{"formula": "Ba1 Ni1 S1 Te1", "sg": "Pmm2", "case": "at 4 GPa", "xc": "PET-OMat-S (machine-learned potential)", "volume [Å³ per atom]": 24.4}
{"formula": "ScBN2", "sg": "P3m1", "case": "at 4 GPa", "xc": "r²SCAN", "volume [Å³ per atom]": 10.0}
{"formula": "zirconium titanium nitride ZrTi2N3", "sg": "P-3m1", "case": "-1.5% [0001] uniaxial strain", "xc": "rev-vdW-DF2", "volume [Å³ per atom]": 10.3}
{"formula": "Ta-Co-Al compound TaCo2Al", "sg": "P4/mmm", "xc": "SevenNet-l3i5 (machine-learned potential)", "remark": "doubtful: it relaxed to a cell whose proportions differ from the given one's by over 8%", "volume [Å³ per atom]": 13.0}
{"formula": "rhenium molybdenum oxide Re3MoO12", "sg": "P4/mmm", "xc": "r²SCAN", "volume [Å³ per atom]": 13.2}
{"formula": "Na-Ag compound Na3Ag2", "sg": "P4/mmm", "xc": "GGA-PBE", "volume [Å³ per atom]": 25.1}
{"formula": "Nb-Mo compound NbMo4", "sg": "I4/mmm", "xc": "MACE-MPA-0 (machine-learned potential)", "volume [Å³ per atom]": 16.5}
{"formula": "tungsten molybdenum nitride WMoN2", "sg": "Pmm2", "case": "+1.5% [100] uniaxial strain", "xc": "vdW-DF-cx", "volume [Å³ per atom]": 10.2}
{"formula": "Ge1 O8 Si3", "sg": "P3", "case": "-1.6% [0001] uniaxial strain", "xc": "GGA-PBEsol", "volume [Å³ per atom]": 16.2}
{"formula": "tungsten nitride WN", "sg": "P63/mmc", "xc": "GGA-PBE", "volume [Å³ per atom]": 10.2, "experimental value": "WN (P-6m2): volume = 10.23 Å³/atom (diffraction)"}
{"formula": "S3 Se1 Sn2", "sg": "Ima2", "xc": "GGA-PBEsol", "volume [Å³ per atom]": 23.9}
{"formula": "1T-NiTe2", "sg": "P-3m1", "xc": "LDA", "volume [Å³ per atom]": 21.4, "experimental value": "volume = 22.94 Å³/atom (diffraction)"}